Simulation summary

Compound & Symmetry & Method & Remark & Result & measured \\
\hline
TiMoRe2 & Fm-3m & r2SCAN, quasi-harmonic to first order & - & mean linear thermal expansion at 300 K by r2SCAN 5.0 10⁻⁶/K; mean linear thermal expansion from 300 to 1000 K by r2SCAN 5.3 10⁻⁶/K; mean Grüneisen parameter at 300 K by r2SCAN 1.69 & - \\
CsNaSe & P4/nmm & DFT-r2SCAN & - & electronic permittivity by r2SCAN 3.78 & - \\
BFr3P2 & P2_1/c & DFT-HSE06 & - & theoretical least direct gap 1.94 eV; theoretical band gap with spin-orbit coupling 1.90 eV & - \\
ZrFe2Si2 & I4/mmm & DFT-r2SCAN & - & formation energy -0.56 eV per atom & - \\
Al2Mg & I4/mmm & DFT-r2SCAN & - & width of the hyperbolic range of photon energy 0.00 eV; chroma C* 1; lightness L* 95; redness a* -1; yellowness b* 0.00; least plasma energy over polarisations 8.94 eV & - \\
Rh7Bi4S4 & C2/m & DFT-r2SCAN & - & root-mean-square Fermi velocity 2.53 10⁵ m/s; ratio of the middle to the lowest plasma frequency 1.2 & - \\
Br3Rb & Pnma & r2SCAN+rVV10 & - & formation energy -1.06 eV per atom & formation enthalpy = -100 kcal/mol (298 K) \\
CaAs & P63/mmc & r2SCAN+rVV10 & - & volume 25.8 Å³ per atom & CaAs (P-62m): volume = 26.39 Å³/atom (diffraction) \\
CdSnF6 & R-3 & DFT-r2SCAN & - & density 4.78 g/cm³; energy above competing phases -72 meV/atom; cohesive energy 3.85 eV/atom & - \\
As2S2Se & P2_1 & at 0 K, r2SCAN+rVV10 & - & largest clamped Pockels coefficient r 9.44 pm/V; largest clamped n³r 192.3 pm/V; clamped n³r over the permittivity along the field in the best direction 18.06 pm/V & - \\
SrCaPt & F-43m & r2SCAN+rVV10 & - & net magnetic moment 0.00 μB per atom & - \\
CuSeTl & P4/nmm & DFT-r2SCAN & - & static dielectric constant 36.1 & - \\
HfNaSe2 & P6_3/mmc & r2SCAN+rVV10 & the magnetic order is undecided & net magnetic moment 0.22 μB per atom & - \\
MgO & - & DFT-r2SCAN & - & volume 9.3 Å³ per atom & volume = 9.35 Å³/atom (300 K, diffraction) \\
CrF2Li3O2 & R-3m & r2SCAN+U & - & largest atomic moment 2.40 μB; magnetisation 0.00 T; lead of parallel spins over the best other order -59 meV per magnetic atom & - \\
BeTiO3 & R-3c & DFT-HSE06 & - & theoretical least direct gap 4.14 eV & - \\
Rb2GeTe2Se & C2/m & r2SCAN+rVV10 & - & formation energy -0.84 eV per atom & - \\
AlO6SbSr2 & P-3m1 & DFT-r2SCAN & - & formation energy -2.75 eV per atom & - \\
AgBiC2O6 & R-3 & DFT-r2SCAN & - & formation energy -1.23 eV per atom & - \\
FHNa6Se2 & Fm-3m & r2SCAN+rVV10 & - & formation energy -1.40 eV per atom & - \\
Cs2(HF2)Br & P4/mmm & DFT-r2SCAN & - & net magnetic moment 0.00 μB per atom & - \\
Th2Tc3Ga & Cmcm & PBEsol with the coupling to phonons & - & Sommerfeld coefficient γ 27.41 mJ/(mol K²) & - \\
AcLa2Tl & P4/mmm & r2SCAN+rVV10 & - & formation energy -0.28 eV per atom & - \\
Ba5Ca3Nb9O27 & Cmm2 & DFT-r2SCAN & - & volume 13.5 Å³ per atom & - \\
N2OZr3 & P-3m1 & DFT-r2SCAN & - & density 7.30 g/cm³; energy above competing phases 120 meV/atom; states at Fermi level 0.41 per eV per atom & - \\
AsMg2N3 & Cmc2_1 & DFT-HSE06 & - & formation energy -0.54 eV per atom & - \\
CdH6IrK & F-43m & the Bethe-Salpeter equation (on r2SCAN's bands) & - & binding energy of the lowest singlet exciton by the Bethe-Salpeter equation 0.767 eV; height of the first bright exciton above the lowest singlet 83 meV; total oscillator strength of the first bright exciton 1.68 per nm³; height of the lowest singlet exciton above the lowest triplet 45.5 meV & - \\
Na2O6TiW & P31c & DFT-HSE06 & - & static dielectric constant 16.9 & - \\
Mg3PSr & Pm-3m & r2SCAN, from the optical spectrum & - & plasma energy of the free electrons 3.66 eV & - \\
MnNiO6Po2 & R3 & r2SCAN+U & - & net magnetic moment 0.30 μB per atom & - \\
NiSe4SiTl2 & I4/mcm & DFT-HSE06 & - & theoretical band gap 0.76 eV & - \\
H3YbZn & Pm-3m & DFT-r2SCAN & - & volume 10.3 Å³ per atom & - \\